Computed values

With DFT-PBEsol, we obtain for Pb1 Pr1 Pt1 (space group F-43m) a bulk elastic modulus of 84 GPa. With r2SCAN+rVV10, we obtain for strontium subnitride (space group R-3m) a bulk elastic modulus of 28 GPa. Experimentally, it has a bulk modulus of 33 GPa (synchrotron powder XRD in a diamond-anvil cell at room temperature). Calculations on Na2AgSiO4 (space group C2/c) with DFT-r2SCAN yield a bulk elastic modulus of 79 GPa. Calculations on delafossite cuprous ferrite with r2SCAN+U+rVV10 yield a bulk elastic modulus of 163 GPa. When it is measured, the bulk modulus is 156 GPa (3-layer polytype, powder, high-pressure XRD to 10 GPa). Calculations on Cu1 S2 Sc1 (space group P3m1) with DFT-r2SCAN yield a bulk elastic modulus of 91 GPa. With DFT-PBEsol, we obtain for Fe2 Nb1 Sn1 (space group Fm-3m) a bulk elastic modulus of 196 GPa. Calculations on Fe6 Mo1 Ta2 (space group R-3m) with DFT-r2SCAN yield a bulk elastic modulus of 194 GPa. With r2SCAN+U, we obtain for Fe2 Mn5 O8 (space group P1) a bulk elastic modulus of 150 GPa. Calculations on Fe1 Mg1 O2 (space group Fddd) with r2SCAN+U yield a bulk elastic modulus of 173 GPa. Calculations on B6 Ti5 (space group Cmmm) with DFT-r2SCAN yield a bulk elastic modulus of 226 GPa. Calculations on ordered Mg0.75Cd0.25S (space group P-43m) with DFT-r2SCAN yield a bulk elastic modulus of 60 GPa. With DFT-r2SCAN, we obtain for Ge1 In1 O6 Ru1 (space group P312) a bulk elastic modulus of 187 GPa.